First-principles data

When Ca4Bi2O (space group I4/mmm) is calculated with revTPSS, the directional harmonic mean hole mass ⟨1/m_h*⟩⁻¹ is 0.197 m_0.

When Bi2BrI5 (space group Cm) is calculated with PBE+D3(BJ) (remark: doubtful), the directional harmonic mean hole mass ⟨1/m_h*⟩⁻¹ is 1.203 m_0.

When rhombohedral Al2 In1 O6 Y1 (space group R3, no. 146) is calculated with r²SCAN, the directional harmonic mean hole mass ⟨1/m_h*⟩⁻¹ is 1.653 m_0.

We ran GGA-PBE on tetragonal Hf1 La1 Na1 O6 Zr1 (space group I-4, no. 82) and found that its directional harmonic mean hole mass ⟨1/m_h*⟩⁻¹ is 1.250 m_0.

When hexagonal S2 W1 (space group P6_3/mmc, no. 194) is calculated with LDA, the directional harmonic mean hole mass ⟨1/m_h*⟩⁻¹ is 0.629 m_0. When S2 W1 (single layer, P63/mmc) is measured, the hole mass is 0.39 m_e (monolayer, film, 300 K, parabolic fit of ARPES bands).

We ran GGA-PBE on monoclinic Cd8 Mg1 Se10 Zn1 (space group Pm, no. 6) and found that its directional harmonic mean hole mass ⟨1/m_h*⟩⁻¹ is 0.198 m_0 and its energy relative to the composition-weighted average of MgCd4Se5 and ZnCd4Se5 in their Cm forms is 0.073 meV atom⁻¹.

We ran optB88-vdW on a sheet of PbSe (space group Cmcm) (2 layers) (remark: doubtful) and found that its directional harmonic mean hole mass ⟨1/m_h*⟩⁻¹ is 0.153 m_0.

When an isolated sheet of orthorhombic O4 Sn3 Zn1 (space group Pmm2, no. 25) (2-layer-thick film) is calculated with r²SCAN, the directional harmonic mean hole mass ⟨1/m_h*⟩⁻¹ is 0.662 m_0.

We ran PBEsol+D3 on Cd6SeS5 (space group P31m) and found that its directional harmonic mean hole mass ⟨1/m_h*⟩⁻¹ is 0.325 m_0 and its energy relative to the composition-weighted average of CdSe and CdS in their P63mc forms is 1.037 meV atom⁻¹.

We ran LDA on rhombohedral ordered ZnS0.4Te0.6 (space group R3m, no. 160) (remark: doubtful: the gap is so narrow that the bands may be inverted) and found that its directional harmonic mean hole mass ⟨1/m_h*⟩⁻¹ is 0.169 m_0.

We ran r²SCAN on triclinic Ge3 N4 O2 Si1 (space group P1, no. 1) (remark: doubtful) and found that its directional harmonic mean hole mass ⟨1/m_h*⟩⁻¹ is 2.761 m_0.

We ran GGA-PBE on trigonal Ga3 In3 P5 Sb1 (space group P31m, no. 157) and found that its directional harmonic mean hole mass ⟨1/m_h*⟩⁻¹ is 0.173 m_0.

When Mg2SnSiP4 (space group I-4) is calculated with PBEsol+SOC, the directional harmonic mean hole mass ⟨1/m_h*⟩⁻¹ is 0.369 m_0.

We ran rev-vdW-DF2 on an isolated sheet of monoclinic Hf1 S1 Se1 (space group P2/m, no. 10) (number of layers: 1) and found that its directional harmonic mean hole mass ⟨1/m_h*⟩⁻¹ is 0.181 m_0.

We ran GGA-PBEsol on orthorhombic O6 Si2 Sn1 (space group C222, no. 21) (remark: doubtful) and found that its directional harmonic mean hole mass ⟨1/m_h*⟩⁻¹ is 1.854 m_0.

When orthorhombic Cs2 Ni1 Pd2 Se4 (space group Fmmm, no. 69) is calculated with GGA-PBE (remark: doubtful), the directional harmonic mean hole mass ⟨1/m_h*⟩⁻¹ is 2.304 m_0.

When Cs3RbAu4 (space group Im-3m) is calculated with r²SCAN, the directional harmonic mean hole mass ⟨1/m_h*⟩⁻¹ is 0.202 m_0 and the energy relative to the composition-weighted average of CsAu and RbAu in their Pm-3m forms is 5.552 meV atom⁻¹.

We ran GLLB-SC on monoclinic ordered Sb2Se1.5Te1.5 (space group Pm, no. 6) and found that its directional harmonic mean hole mass ⟨1/m_h*⟩⁻¹ is 0.084 m_0.

We ran PBE+D3(BJ) on an isolated sheet of beta-InSe (space group P6_3/mmc, no. 194) (2-layer-thick film) and found that its directional harmonic mean hole mass ⟨1/m_h*⟩⁻¹ is 2.364 m_0.

When rhombohedral Bi1 Sb1 Se1 Te2 (space group R3m, no. 160) is calculated with r2SCAN+rVV10, the directional harmonic mean hole mass ⟨1/m_h*⟩⁻¹ is 0.068 m_0.

When an isolated sheet of r-BN (space group R3m, no. 160) (2-layer-thick film) is calculated with LDA, the directional harmonic mean hole mass ⟨1/m_h*⟩⁻¹ is 1.335 m_0.

When rhombohedral Li1 Na1 Nb1 O6 Ta1 (space group R3, no. 146) is calculated with GGA-PBE, the directional harmonic mean hole mass ⟨1/m_h*⟩⁻¹ is 2.934 m_0, the VRH shear modulus G is 54.31 GPa, the Young's modulus (Voigt–Reuss–Hill average) is 138.1 GPa, the elastic constant C11 is 184.3 GPa, the elastic constant C12 is 50.78 GPa and the elastic constant C13 is 58.58 GPa.

We ran GGA-PBEsol on monoclinic Cd6 S2 Se1 Te3 (space group Cm, no. 8) and found that its directional harmonic mean hole mass ⟨1/m_h*⟩⁻¹ is 0.169 m_0 and its energy relative to the composition-weighted average of Cd6S5Se and Cd6Te5Se in their Cm forms is 17.36 meV atom⁻¹.

When an isolated sheet of monoclinic ordered Mg0.5Zn0.5Br2 (space group P2/m, no. 10) (2-layer-thick film) is calculated with PBE+D3(BJ) (remark: doubtful), the directional harmonic mean hole mass ⟨1/m_h*⟩⁻¹ is 0.915 m_0.

We ran LAK on rhombohedral K1 O12 P3 Sn4 (space group R3c, no. 161) and found that its directional harmonic mean hole mass ⟨1/m_h*⟩⁻¹ is 2.139 m_0.

When orthorhombic Al2 As3 Ga2 Sb1 (space group Cmm2, no. 35) is calculated with r²SCAN, the directional harmonic mean hole mass ⟨1/m_h*⟩⁻¹ is 0.169 m_0, the VRH shear modulus G is 41.95 GPa, the Young's modulus (Voigt–Reuss–Hill average) is 104.4 GPa, the energy relative to the composition-weighted average of Al4SbAs3 and Ga4SbAs3 in their P-43m forms is 3.677 meV atom⁻¹, the Poisson's ratio ν_H in the Hill approximation is 0.244 and the empirical-model Hv is 6.334 GPa.

We ran PBE+D3(BJ) on rhombohedral Be2 Cd2 Hg1 Te5 (space group R3m, no. 160) and found that its directional harmonic mean hole mass ⟨1/m_h*⟩⁻¹ is 0.216 m_0.

When monoclinic Cd1 Mg3 S8 Zn4 (space group Pm, no. 6) is calculated with LDA, the directional harmonic mean hole mass ⟨1/m_h*⟩⁻¹ is 0.543 m_0 and the energy relative to the composition-weighted average of Mg3Zn5S8 and Mg3Cd5S8 in their Pm forms is 5.024 meV atom⁻¹.

We ran LDA on monoclinic As4 Br3 Cl1 S2 Se2 (space group Pm, no. 6) (remark: doubtful) and found that its directional harmonic mean hole mass ⟨1/m_h*⟩⁻¹ is 1.653 m_0.

We ran RPBE on α-GeSe (space group Pnma, no. 62) (remark: doubtful) and found that its directional harmonic mean hole mass ⟨1/m_h*⟩⁻¹ is 0.324 m_0.

We ran GGA-PBEsol on orthorhombic Ba4 O8 Pb1 Sn1 (space group Cmmm, no. 65) (remark: doubtful) and found that its directional harmonic mean hole mass ⟨1/m_h*⟩⁻¹ is 1.591 m_0.

We ran GGA-PBEsol on triclinic Cd1 Hg1 Te3 Zn1 (space group P1, no. 1) (remark: doubtful: the gap is so narrow that the bands may be inverted) and found that its directional harmonic mean hole mass ⟨1/m_h*⟩⁻¹ is 0.071 m_0.